Simulation summary

Pb2ZrTiO6 (Pmm2) (+1% biaxial strain in the (010) plane) was studied in DFT (PBE), where its lattice constant a equals 4.062 Å, its lattice constant b equals 7.917 Å, its lattice constant c equals 4.512 Å, its density equals 7.431 g/cm³, its mean distance to the nearest neighbour equals 2.037 Å and its shortest distance from Pb to its first shell of neighbours equals 2.470 Å.

Within DFT (PBEsol), hexagonal Na3Sb (P63/mmc) is found to have a lattice constant a of 5.318 Å, a lattice constant c of 9.463 Å, a density of 2.733 g/cm³ and a mean distance to the nearest neighbour of 3.109 Å. When it is measured, a = 5.366 Å and the density is 2.67 g/cm³ (hexagonal, calculated from crystal structure).

WTiO4 (Pmmm) (+3% biaxial strain in the (100) plane) was studied in DFT (r2SCAN), where its lattice constant a equals 2.790 Å, its lattice constant b equals 6.962 Å, its lattice constant c equals 6.978 Å, its density equals 7.245 g/cm³, its mean distance to the nearest neighbour equals 1.990 Å and its shortest distance from W to its first shell of neighbours equals 1.980 Å.

Within DFT (PBEsol), AuCu3 (P-6m2) is found to have a lattice constant a of 2.703 Å, a lattice constant c of 8.443 Å, a density of 12.05 g/cm³ and a mean distance to the nearest neighbour of 2.557 Å.

Within DFT (PBE), MnFePd3Ni3 (P-4m2) (uniaxial strain ε = +1% along [110]) is found to have a lattice constant a of 3.750 Å, a lattice constant c of 7.503 Å, a density of 9.538 g/cm³, a mean distance to the nearest neighbour of 2.624 Å, a shortest distance from Ni to its first shell of neighbours of 2.614 Å and a longest distance from Ni to its first shell of neighbours of 2.677 Å.

In4S3Te3 (C2/m) (biaxially strained by -2% in the (100) plane) was studied in r²SCAN+rVV10, where its lattice constant a equals 20.34 Å, its lattice constant b equals 3.885 Å, its lattice constant c equals 6.922 Å, its density equals 5.716 g/cm³, its mean distance to the nearest neighbour equals 2.654 Å and its shortest distance from Te to its first shell of neighbours equals 2.791 Å.

A freestanding sheet of Sn2SSe3 was studied in DFT (r2SCAN), where its lattice constant a equals 6.571 Å, its lattice constant b equals 7.589 Å, its mean distance to the nearest neighbour equals 2.649 Å and its height between the outermost atoms equals 3.183 Å.

Within DFT (PBEsol), GeSiO4 (Cmmm) (+2.4% biaxial strain in the (001) plane) is found to have a lattice constant a of 6.208 Å, a lattice constant b of 6.276 Å, a lattice constant c of 2.750 Å, a density of 5.106 g/cm³, a mean distance to the nearest neighbour of 1.825 Å and a shortest distance from Si to its first shell of neighbours of 1.793 Å.

Within DFT (PBE), GeSiN2O (Cm) (uniaxial strain ε = -1% along [100]) is found to have a lattice constant a of 5.616 Å, a lattice constant b of 9.193 Å, a lattice constant c of 5.037 Å, a density of 3.697 g/cm³, a mean distance to the nearest neighbour of 1.720 Å and a shortest distance from O to its first shell of neighbours of 1.645 Å.

Ba3WO6 (R-3) (biaxially strained by +0.8% in the (0001) plane) was studied in DFT (r2SCAN), where its lattice constant a equals 10.40 Å, its lattice constant c equals 11.92 Å, its density equals 6.170 g/cm³, its mean distance to the nearest neighbour equals 2.153 Å, its shortest distance from W to its first shell of neighbours equals 1.946 Å and its longest distance from W to its first shell of neighbours equals 1.954 Å.

Within DFT (PBE), SnSi7 (Pm) (biaxially strained by -0.75% in the (100) plane) is found to have a lattice constant a of 6.547 Å, a lattice constant b of 3.918 Å, a lattice constant c of 6.802 Å, a density of 3.001 g/cm³, a mean distance to the nearest neighbour of 2.381 Å and a shortest distance from Si to its first shell of neighbours of 2.315 Å.

Within DFT (PBE), A-type Y2O3 (P-3m1) (biaxially strained by -0.5% in the (0001) plane) is found to have a lattice constant a of 3.650 Å, a lattice constant c of 5.929 Å, a density of 5.483 g/cm³, a mean distance to the nearest neighbour of 2.272 Å, a shortest distance from Y to its first shell of neighbours of 2.196 Å and a longest distance from Y to its first shell of neighbours of 2.575 Å. When unstrained Y2O3 (cubic, Ia-3) is measured, the density is 5.03 g/cm³ (X-ray density).

HfZrTiSiO8 (I-4m2) (biaxially strained by -0.8% in the (001) plane) was studied in DFT (PBE), where its lattice constant a equals 6.690 Å, its lattice constant c equals 6.248 Å, its density equals 5.625 g/cm³, its mean distance to the nearest neighbour equals 1.789 Å, its shortest distance from Ti to its first shell of neighbours equals 1.798 Å and its longest distance from Ti to its first shell of neighbours equals 1.798 Å.

Within DFT (PBE), TiHf3C3N (R3m) is found to have a lattice constant a of 3.228 Å, a lattice constant c of 31.38 Å, a density of 11.14 g/cm³, a mean distance to the nearest neighbour of 2.249 Å, a shortest distance from Ti to its first shell of neighbours of 2.215 Å and a longest distance from Ti to its first shell of neighbours of 2.258 Å.

Within DFT (PBE), CaV2As2 (P-3m1) (biaxially strained by +1.5% in the (0001) plane) is found to have a lattice constant a of 4.003 Å, a lattice constant c of 7.240 Å, a density of 4.822 g/cm³, a mean distance to the nearest neighbour of 2.585 Å, a shortest distance from Ca to its first shell of neighbours of 2.983 Å and a longest distance from Ca to its first shell of neighbours of 2.983 Å.

Within DFT (PBE), MgZn6Se7 (R3m) (biaxially strained by -0.8% in the (0001) plane) is found to have a lattice constant a of 4.047 Å, a lattice constant c of 70.44 Å, a density of 4.833 g/cm³, a mean distance to the nearest neighbour of 2.485 Å, a shortest distance from Se to its first shell of neighbours of 2.480 Å and a longest distance from Se to its first shell of neighbours of 2.600 Å.

Mg2MnGaAl2 (C2/m) was studied in DFT (PBE), where its lattice constant a equals 8.755 Å, its lattice constant b equals 5.409 Å, its lattice constant c equals 8.496 Å and its β of the conventional cell equals 90.40 °.

Within DFT (PBEsol), Co3NiCu4 (C2) (biaxially strained by +0.5% in the (100) plane) is found to have a lattice constant a of 4.980 Å, a lattice constant b of 9.945 Å, a lattice constant c of 4.331 Å, a density of 9.309 g/cm³, a mean distance to the nearest neighbour of 2.463 Å and a shortest distance from Ni to its first shell of neighbours of 2.449 Å.

Within DFT (PBEsol), a freestanding sheet of In2SeS is found to have a lattice constant a of 3.921 Å, a lattice constant b of 20.35 Å, a mean distance to the nearest neighbour of 2.559 Å, a height between the outermost atoms of 5.436 Å, a shortest distance from Se to its first shell of neighbours of 2.627 Å and a longest distance from Se to its first shell of neighbours of 2.642 Å.

Within DFT (PBE), zinc-blende SnGe (pressurized to 4.5 GPa) is found to have a lattice constant a of 6.049 Å, a density of 5.741 g/cm³, a mean distance to the nearest neighbour of 2.619 Å, a shortest distance from Ge to its first shell of neighbours of 2.619 Å, a longest distance from Ge to its first shell of neighbours of 2.619 Å and a change in volume of -7.857 %.

SiC (Cm) was studied in DFT (r2SCAN), where its lattice constant a equals 16.20 Å, its lattice constant b equals 3.085 Å, its lattice constant c equals 5.428 Å, its density equals 3.121 g/cm³, its mean distance to the nearest neighbour equals 1.826 Å and its β of the conventional cell equals 109.3 °. As measured, SiC (6H, P63mc) has a density of 3.21 g/cm³ (calculated from cell, X-ray).

Mn6GaO8 (R-3m) was studied in PBE+U, where its lattice constant a equals 6.563 Å and its lattice constant c equals 17.67 Å.

HfZrO4 (I41/a) (uniaxial strain ε = -1% along [001]) was studied in DFT (PBE), where its lattice constant a equals 5.104 Å, its lattice constant c equals 10.40 Å, its density equals 8.176 g/cm³, its mean distance to the nearest neighbour equals 2.069 Å, its shortest distance from O to its first shell of neighbours equals 2.066 Å and its longest distance from O to its first shell of neighbours equals 2.085 Å.

Within DFT (r2SCAN), In3PSb2 (I4/mmm) (pressurized to 1 GPa) is found to have a lattice constant a of 4.163 Å, a lattice constant c of 17.65 Å, a density of 6.719 g/cm³, a mean distance to the nearest neighbour of 2.818 Å, a shortest distance from In to its first shell of neighbours of 2.683 Å and a longest distance from In to its first shell of neighbours of 3.167 Å.

Na2Mn2B2O7 (Cc) was studied in PBE+U, where its lattice constant a equals 5.262 Å, its lattice constant b equals 8.209 Å, its lattice constant c equals 15.07 Å and its β of the conventional cell equals 91.20 °.

Within DFT (PBE), SnSi4C5 (R3m) (biaxially strained by +4.5% in the (0001) plane) is found to have a lattice constant a of 3.338 Å, a lattice constant c of 39.03 Å, a density of 3.851 g/cm³, a mean distance to the nearest neighbour of 1.925 Å, a shortest distance from C to its first shell of neighbours of 1.861 Å and a longest distance from C to its first shell of neighbours of 2.109 Å.

Within DFT (PBE), CaCoP (I41md) is found to have a lattice constant a of 4.002 Å and a lattice constant c of 39.14 Å.

GaBP2 (P3m1) (uniaxial strain ε = +1% along [0001]) was studied in DFT (PBE), where its lattice constant a equals 3.520 Å, its lattice constant c equals 6.017 Å, its density equals 3.664 g/cm³, its mean distance to the nearest neighbour equals 2.097 Å, its shortest distance from P to its first shell of neighbours equals 1.995 Å and its longest distance from P to its first shell of neighbours equals 2.382 Å.

YLuSi2O7 (C2) (uniaxial strain ε = +1.5% along [010]) was studied in DFT (PBEsol), where its lattice constant a equals 6.763 Å, its lattice constant b equals 8.984 Å, its lattice constant c equals 4.700 Å, its density equals 5.142 g/cm³, its mean distance to the nearest neighbour equals 1.742 Å and its shortest distance from Y to its first shell of neighbours equals 2.229 Å.

ScTiN2 (P4/mmm) (at 15 GPa) was studied in DFT (r2SCAN), where its lattice constant a equals 3.036 Å, its lattice constant c equals 4.280 Å, its density equals 5.087 g/cm³, its mean distance to the nearest neighbour equals 2.140 Å, its shortest distance from Ti to its first shell of neighbours equals 2.140 Å and its longest distance from Ti to its first shell of neighbours equals 2.147 Å.

Within DFT (PBEsol), AuFeSe2 (Amm2) is found to have a lattice constant a of 17.14 Å, a lattice constant b of 4.086 Å, a lattice constant c of 7.404 Å, a density of 7.894 g/cm³ and a mean distance to the nearest neighbour of 2.450 Å.

AlB3N4 (Imm2) was studied in r²SCAN+D3(BJ), where its lattice constant a equals 2.622 Å, its lattice constant b equals 27.46 Å, its lattice constant c equals 4.470 Å, its density equals 2.383 g/cm³ and its mean distance to the nearest neighbour equals 1.495 Å.